{"compound": "WMoSeTe3", "space_group": "Pm", "system": "sheet, 2 layers", "method": "rev-vdW-DF2", "remark": "doubtful", "electron affinity χ [eV]": 4.3}
{"compound": "beta-Si3N4(0001)", "space_group": "No. 176", "system": "4.4 Å slab", "method": "r2SCAN+D3(BJ)", "electron affinity χ [eV]": 4.5, "measured": "Si3N4 (amorphous): electron affinity = 2.1 eV"}
{"compound": "BiSb3Se6", "system": "isolated sheet", "method": "hybrid DFT (HSE06)", "electron affinity χ [eV]": 4.8}
{"compound": "Pb3S2Se(010)", "space_group": "No. 71", "system": "12.0 Å slab", "method": "DFT-PBEsol", "electron affinity χ [eV]": 3.4}
{"compound": "monoclinic InGaO3", "space_group": "C2/m", "system": "(001) surface, 11.8 Å film", "method": "DFT (r2SCAN)", "electron affinity χ [eV]": 5.7}
{"compound": "SiGeO4", "space_group": "P21", "system": "(100) surface, 13.0 Å film", "method": "DFT-PBE", "electron affinity χ [eV]": 5.1}
{"compound": "rocksalt SrTe(110)", "space_group": "No. 225", "system": "14.0 Å slab", "method": "DFT-PBEsol", "electron affinity χ [eV]": 2.7, "measured": "SrTe (Fm-3m): electron affinity = 2.4 eV (temperature dependence of conductivity and thermionic emission)"}
{"compound": "4H-SnS2", "system": "isolated sheet, 4-layer-thick film", "method": "r2SCAN+D3(BJ)", "electron affinity χ [eV]": 5.4, "measured": "SnS2 (P-3m1): electron affinity = 4.16 eV (single crystal, 300 K, slight surface contamination, possible band bending, XPS and IPES)"}
{"compound": "MgZn4S5(100)", "space_group": "No. 44", "system": "3.8 Å slab", "method": "DFT (LDA)", "electron affinity χ [eV]": 3.2}
{"compound": "rutile TiO2(100)", "system": "6.9 Å slab", "method": "DFT-PBEsol", "electron affinity χ [eV]": 5.7, "measured": "TiO2 (rutile, P42/mnm): electron affinity = 4 eV"}
{"compound": "GaAl3As3Sb(010)", "space_group": "No. 8", "system": "10.2 Å slab", "method": "PBE0@PBE", "electron affinity χ [eV]": 3.9}
{"compound": "InBi", "system": "(110) film, about 10 Å thick, with P for the outermost Bi", "method": "PW91", "electron affinity χ [eV]": 4.5}